Simulation summary

crystal & space group & case & method & remark & top zone-centre optical mode [cm⁻¹] & experiment \\
\hline
In₂GaPAs₂ & I-4m2 & - & PET-OMat-S+D3(BJ) (machine-learned potential) & without LO-TO splitting & 312 & - \\
HgSnNAs & R3m & - & PET-OMAD-S (machine-learned potential) & without LO-TO splitting & 378 & - \\
Cd₃In & Pm-3m & - & DFT-LDA & without LO-TO splitting & 127 & - \\
BiSbSeTe₂ & R3m & +0.75% biaxial strain parallel to (0001) & PET-OMAD-S+D3(BJ) (machine-learned potential) & without LO-TO splitting & 168 & - \\
Cs₂PdI₆ & I4/mmm & - & GGA-PBEsol & without LO-TO splitting & 211 & - \\
TiRuIrAl & P4mm & - & r²SCAN & without LO-TO splitting & 413 & - \\
HfCr₃N₄ & Pm-3m & - & MACE-MPA-0 (machine-learned potential) & not the ground state; without LO-TO splitting & 513 & - \\
LuHf2Zr & Pmm2 & - & r²SCAN & without LO-TO splitting & 156 & - \\
In₂GaSb₃ & Cm & - & GGA-PBE & without LO-TO splitting & 194 & - \\
ordered InP₀.₅As₀.₅ & P3m1 & uniaxial strain ∥ [0001]: -1.5%, transverse dimensions constant & GFN1-xTB (tight binding) & without LO-TO splitting & 336 & - \\
InS & C2/m & - & r²SCAN+rVV10 & without LO-TO splitting & 302 & InS (Pnnm): highest zone-centre phonon = 317.6 cm⁻¹ (single crystal, 300 K, Raman scattering) \\
TaWMoP₃ & Cm & - & PET-MAD-S 1.6 (machine-learned potential) & without LO-TO splitting & 396 & - \\
alpha-Ti & P63/mmc & +0.5% uniaxial strain along [1-100] & r²SCAN & without LO-TO splitting & 170 & - \\
PbGe₂SiO₈ & Cmmm & - & MACE-MPA-0+D3(BJ) (machine-learned potential) & without LO-TO splitting & 766 & - \\
MgPb2TeO6 & Fm-3m & +1.5% biaxial strain in the (001) plane, other dimensions held & GGA-PBEsol & without LO-TO splitting & 729 & unstrained MgPb2TeO6 (Fm-3m): highest zone-centre phonon = 761 cm⁻¹ (powder, Raman) \\
WSSe & P-3m1 & -2.4% [1-100] uniaxial strain & GFN1-xTB (tight binding) & without LO-TO splitting & 431 & WSSe (P3m1): highest zone-centre phonon = 422 cm⁻¹ (film, 1 layer, 10 K, Raman) \\